* Zr2SbS (space group R3m): DFT (PBEsol) volume per atom 20.2 Å³ per atom
* Ag2Ga2STe3 (space group C2): HSE06 hybrid DFT enthalpy of formation -0.44 eV per atom
* KGaGeSe4 (space group I-4): PBEsol+D3(BJ) enthalpy of formation -0.63 eV per atom
* Mg2CdZn2S5 (space group R3m): DFT (PBEsol) C13 44.31 GPa, C33 112.2 GPa, C44 17.44 GPa, Poisson's ratio ν_H in the Hill approximation 0.349, longitudinal sound velocity v_l (polycrystalline) 5.195 km s⁻¹, aggregate shear-wave velocity V_S 2.499 km s⁻¹
* V3Ru (space group Cmcm): HSE06 hybrid DFT average DOS within approximately ±0.2 eV of the Fermi level 0.345 states/eV per atom
* Au2CdSiTe4 (space group I-42m): HSE06 hybrid DFT calculated bandgap 0.34 eV
* Na2ZrO3 (space group Cmmm): DFT (PBEsol) (remark: without LO-TO splitting) highest optical phonon frequency at Γ 575 cm-1
* NiAs-type NbS (space group P63/mmc): PET-MAD-S 1.6 (machine-learned potential) wavenumber of the lowest-lying optical phonon at the Brillouin zone centre (negative if imaginary) 140.5 cm-1
* Sr2AgO2Cl (space group R-3m): PET-MAD-S 1.6 (machine-learned potential) bulk modulus K 55 GPa
* BaSr2CaSe2S2 (space group P2/m): PET-OMat-S (machine-learned potential) G_VRH 27.77 GPa, Young's modulus (Voigt–Reuss–Hill average) 68.77 GPa, ω_max(Γ) of the simulation cell 218.1 cm-1, formation energy referenced to the P2/m phases of BaSr2CaSe4 and BaSr2CaS4 23.26 meV atom⁻¹, Poisson's ratio ν_H in the Hill approximation 0.238, longitudinal sound velocity v_l (polycrystalline) 4.517 km s⁻¹
* ZnAl2Se4 (space group P-42m), +0.75% uniaxial strain along [110]: HSE06 hybrid DFT volume per atom 24.1 Å³ per atom [experimental value: unstrained ZnAl2Se4 (I-4): volume 23.58 Å³/atom (diffraction)]
* Hf3TaRh4 (space group Cm): r2SCAN meta-GGA enthalpy of formation -0.79 eV per atom
* β-SrAl2O4 (space group P6322): HSE06 hybrid DFT enthalpy of formation -3.12 eV per atom [experimental value: SrAl2O4 (SOL-A): formation enthalpy -559.4 kcal/mol (298 K)]
* SrPbO2 (space group P4mm): HSE06 hybrid DFT calculated bandgap 1.99 eV
* SrCr2F6 (space group P-31m): r2SCAN+rVV10 magnetization M 0.89 Bohr magnetons per atom
* TeO3 (space group R-3c): MS-B86bl calculated bandgap 1.44 eV [experimental value: band gap 3.25 eV (VF3-type rhombohedral (phase I, beta-TeO3), powder)]